{"compound": "cubic Cs3AlF6", "space_group": "Fm-3m, No. 225", "system": "-1% strain applied along the [110] axis", "method": "DFT-r2SCAN", "remark": "without LO-TO splitting", "maximum zone-center phonon frequency (no LO-TO splitting) [cm^-1]": 567}
{"compound": "TiCu", "space_group": "P4/nmm, No. 129", "system": "under biaxial strain of -1.5% in the (001) plane", "method": "DFT (LDA)", "remark": "without LO-TO splitting", "maximum zone-center phonon frequency (no LO-TO splitting) [cm^-1]": 318}
{"compound": "B2AlP2As", "space_group": "P3m1, No. 156", "method": "DFT-PBE", "remark": "without LO-TO splitting", "maximum zone-center phonon frequency (no LO-TO splitting) [cm^-1]": 740}
{"compound": "BaS", "space_group": "P63/mmc, No. 194", "method": "DFT-PBE", "remark": "without LO-TO splitting", "maximum zone-center phonon frequency (no LO-TO splitting) [cm^-1]": 236, "experiment": "BaS (Fm-3m): highest zone-centre phonon = 150 cm⁻¹ (infrared reflection TO mode)"}
{"compound": "TiO2-B", "method": "DFT-PBEsol", "remark": "without LO-TO splitting", "maximum zone-center phonon frequency (no LO-TO splitting) [cm^-1]": 837, "experiment": "TiO2 (C2/m): highest zone-centre phonon = 857 cm⁻¹ (nanostructure, Raman spectroscopy)"}
{"compound": "GaN", "space_group": "P63/mmc, No. 194", "system": "NiAs-type starting geometry", "method": "DFT-PBE", "remark": "without LO-TO splitting", "maximum zone-center phonon frequency (no LO-TO splitting) [cm^-1]": 571, "experiment": "GaN (F-43m): highest zone-centre phonon = 552 cm⁻¹"}
{"compound": "InAl5As6", "space_group": "P3m1, No. 156", "system": "+2.4% shear, axes [1-100] and [11-20]", "method": "DFT-PBEsol", "remark": "without LO-TO splitting", "maximum zone-center phonon frequency (no LO-TO splitting) [cm^-1]": 379}
{"compound": "In5AlP3As3", "space_group": "P3m1, No. 156", "method": "PET-OMAD-S (machine-learned potential)", "remark": "without LO-TO splitting", "maximum zone-center phonon frequency (no LO-TO splitting) [cm^-1]": 353}
{"compound": "CuSnO3", "space_group": "R32, No. 155", "method": "SevenNet-l3i5 (machine-learned potential)", "remark": "without LO-TO splitting", "maximum zone-center phonon frequency (no LO-TO splitting) [cm^-1]": 572}
{"compound": "MnCo3", "space_group": "C2/m, No. 12", "method": "PET-OMat-S (machine-learned potential)", "remark": "without LO-TO splitting", "maximum zone-center phonon frequency (no LO-TO splitting) [cm^-1]": 245}
{"compound": "TiSiO4", "space_group": "Cmmm", "system": "-0.75% biaxial strain in the (010) plane", "method": "rigid-ion Morse (force field)", "remark": "without LO-TO splitting", "maximum zone-center phonon frequency (no LO-TO splitting) [cm^-1]": 966}
{"compound": "GaAlAsSb", "space_group": "R3m, No. 160", "method": "PET-MAD-S 1.6 (machine-learned potential)", "remark": "without LO-TO splitting", "maximum zone-center phonon frequency (no LO-TO splitting) [cm^-1]": 328}
{"compound": "GaVO4", "space_group": "Cmmm", "method": "MACE-MPA-0 (machine-learned potential)", "remark": "without LO-TO splitting", "maximum zone-center phonon frequency (no LO-TO splitting) [cm^-1]": 736}
{"compound": "Ga5AlP4As2", "space_group": "P3m1", "method": "GFN1-xTB (tight binding)", "remark": "without LO-TO splitting", "maximum zone-center phonon frequency (no LO-TO splitting) [cm^-1]": 385}
{"compound": "Li2TiMoO6", "space_group": "R3, No. 146", "method": "DFT-PBE", "remark": "without LO-TO splitting", "maximum zone-center phonon frequency (no LO-TO splitting) [cm^-1]": 862}
{"compound": "CaN2", "space_group": "I4/mmm, No. 139", "method": "DFT-PBEsol", "remark": "without LO-TO splitting", "maximum zone-center phonon frequency (no LO-TO splitting) [cm^-1]": 1559}
{"compound": "wurtzite GaAs", "space_group": "P63mc", "method": "GFN1-xTB (tight binding)", "remark": "without LO-TO splitting", "maximum zone-center phonon frequency (no LO-TO splitting) [cm^-1]": 216, "experiment": "GaAs (P63mc): highest zone-centre phonon = 267 cm⁻¹ (nanostructure, Raman scattering at room temperature)"}
{"compound": "Cu2HgBr4", "space_group": "I-42m, No. 121", "method": "PET-OMAD-S (machine-learned potential)", "remark": "without LO-TO splitting", "maximum zone-center phonon frequency (no LO-TO splitting) [cm^-1]": 172}
{"compound": "GaP", "method": "PET-OMAD-S (machine-learned potential)", "remark": "without LO-TO splitting", "maximum zone-center phonon frequency (no LO-TO splitting) [cm^-1]": 347, "experiment": "highest zone-centre phonon = 367 cm⁻¹ (zinc blende, Raman spectroscopy)"}
{"compound": "KNbWO6", "space_group": "Imma, No. 74", "method": "DFT-PBEsol", "remark": "without LO-TO splitting", "maximum zone-center phonon frequency (no LO-TO splitting) [cm^-1]": 943}
{"compound": "ZnCdGaAl3O8", "space_group": "R3m", "system": "-0.75% biaxial strain in the (0001) plane", "method": "DFT-PBEsol", "remark": "without LO-TO splitting", "maximum zone-center phonon frequency (no LO-TO splitting) [cm^-1]": 798}
{"compound": "Mn6PbGe", "space_group": "P4/mmm", "method": "PET-OMat-S (machine-learned potential)", "remark": "not the ground state; without LO-TO splitting", "maximum zone-center phonon frequency (no LO-TO splitting) [cm^-1]": 279}
{"compound": "KNaNiF4", "space_group": "I4mm, No. 107", "method": "PET-OMat-S+D3(BJ) (machine-learned potential)", "remark": "without LO-TO splitting", "maximum zone-center phonon frequency (no LO-TO splitting) [cm^-1]": 489}
{"compound": "3R-AgInO2", "system": "-3.6% (10-10) biaxial strain, out-of-plane dimension fixed", "method": "DFT-PBEsol", "remark": "without LO-TO splitting", "maximum zone-center phonon frequency (no LO-TO splitting) [cm^-1]": 687, "experiment": "unstrained AgInO2 (3-layer polytype, R-3m): highest zone-centre phonon = 614 cm⁻¹ (powder, Raman)"}